compound	symmetry	system	method	atomic volume [Å3/atom]	experiment
CaSnF5 (calcium tin fluoride)	P-1	-	r2SCAN+rVV10	13.7	-
SrRh2Si2 (strontium rhodium silicide)	I4/mmm	-	r2SCAN meta-GGA	18.0	-
Rb3AuPb4	P-4m2	-	r2SCAN+rVV10	41.2	-
beta-Li3PO4	Pmn21	-	r2SCAN+rVV10	9.5	volume 9.72 Å³/atom (diffraction)
Th2AlH4	I4/m	-	r2SCAN meta-GGA	13.6	-
LuCrB4 (lutetium chromium boride)	Cmmm	-	r2SCAN meta-GGA	9.4	-
Cs2Ag6Cl (cesium silver chloride)	P-3	treated as non-magnetic	vdW-DF3-opt2	29.8	-
Ta3TeSe5	P3m1	-	r2SCAN+rVV10	23.1	-
Rb2Cd3O4	C2/c	-	r2SCAN meta-GGA	18.8	-
SrMgHg2 intermetallic	Fm-3m	-	DFT (PBEsol)	25.1	-
ScNb2C2 (scandium niobium carbide)	R-3m	-	r2SCAN meta-GGA	13.6	-
orthorhombic InS	Pnnm	-	r2SCAN+rVV10	23.7	volume 23.29 Å³/atom (diffraction)